DFT results

We ran DFT-PBEsol on Mg2Zn3Se3S2 [Cm] and found that its εs is 8.7.
When Rb2CuAuO4 [Amm2] is calculated with r2SCAN+D3(BJ), the εs is 6.0.
We ran DFT (r2SCAN) on Ba6ZrO8 [Fm-3m] and found that its εs is 23.8.
We ran DFT-PBEsol on Sr2PbSnO6 [P2_1/c] and found that its εs is 19.6.
When Sr4PbTeSe4 [I4/m] is calculated with DFT-PBEsol, the εs is 20.1.
When KTlSeS [Ima2] is calculated with DFT-PBEsol (remark: doubtful), the εs is 12.6.
We ran r2SCAN+D3(BJ)-ATM on Si2CN4 [Aea2] (sheared by +2.25% between the [001] and [100] axes) and found that its εs is 6.3.
When In3Y2SbTe6 [Cm] is calculated with DFT (r2SCAN) (remark: doubtful), the εs is 28.1.
When ordered Ba2Se0.5S2.5 [Cm] is calculated with r2SCAN+D3(BJ)-ATM, the εs is 17.2.
We ran DFT (r2SCAN) on CsAuSe3 [C2/c] and found that its εs is 9.1.
As measured, AlN (hexagonal, P63mc) has a static permittivity of 8.5. When AlN [R3m] is calculated with DFT (r2SCAN), the εs is 8.1.
When InPS2Se2 [P1] is calculated with DFT-PBEsol, the εs is 10.7.
When gittinsite (CaZrSi2O7) is calculated with r2SCAN+D3(BJ), the εs is 10.8.
When RbK3I4Br2Cl2 [P1] is calculated with DFT-PBEsol, the εs is 8.7.
Experiment gives HfSiO4 (I41/amd) a static permittivity of 9.71 (powder, LCR meter at 1 MHz). When HfSiO4 [P4/nbm] is calculated with r2SCAN+D3(BJ)-ATM, the εs is 15.0.
When CdThF6 [Fm-3m] (using the CaThF6 cell parameters) is calculated with DFT-PBEsol, the εs is 5.6.
When YInCu2O4 [R-3m] (1 + 1 superlattice) is calculated with DFT-PBEsol (remark: doubtful), the εs is 9.8.
We ran DFT-PBEsol on PbB2SnO6 [R-3] (uniaxial strain ∥ [0001]: +3%, transverse dimensions constant) and found that its εs is 16.9.
When ordered Cd0.75Zn0.25Te [R3m] is calculated with DFT-PBEsol (remark: doubtful), the εs is 12.1.
We ran r2SCAN+D3(BJ) on SrV2O6 [C2/m] ((010) in-plane biaxial strain of +1.6%) and found that its εs is 20.0.
We ran DFT-PBEsol on zircon-type LuVO4 (under uniaxial strain of -1% in the [110] direction) and found that its εs is 12.1.
When Zn4InGaO7 [P6_3/mmc] (under uniaxial strain of +1% in the [1-100] direction) is calculated with DFT-PBEsol (remark: doubtful), the εs is 11.3.
We ran DFT-PBEsol on Ba3In2O6 [I4/mmm] (under uniaxial strain of +2% in the [110] direction) and found that its εs is 33.2.
We ran DFT (r2SCAN) on InAl3P2As2 [R3m] (under an applied pressure of 6 GPa) and found that its εs is 10.1.
When SrGeAs2O8 [C2/m] (using the SrGeP2O8 cell parameters) is calculated with DFT (r2SCAN), the εs is 12.8.
When Sr2Sc2O5 [C2/m] (using the Ba2Sc2O5 cell parameters) is calculated with DFT-PBEsol, the εs is 23.1.
We ran DFT (r2SCAN) on Cu2Al2S3Te [C2] (+2.25% (100) biaxial strain, out-of-plane dimension fixed) and found that its εs is 9.1.
We ran DFT-PBEsol on SrCa5O6 [C2/m] (-1.5% biaxial strain in the (001) plane, other dimensions held) and found that its εs is 15.9.
When K3HF2 [Immm] is calculated with DFT-PBEsol, the εs is 6.7.
When KTlPb2Cl6 [R3] ((10-10) in-plane biaxial strain of +1%) is calculated with DFT-PBEsol, the εs is 17.3.
When Li2TlGaTe4 [I-4] (under uniaxial strain of +2% in the [001] direction) is calculated with DFT (r2SCAN), the εs is 11.7.
We ran DFT-PBEsol on BiTlF6 [R-3] and found that its εs is 9.5.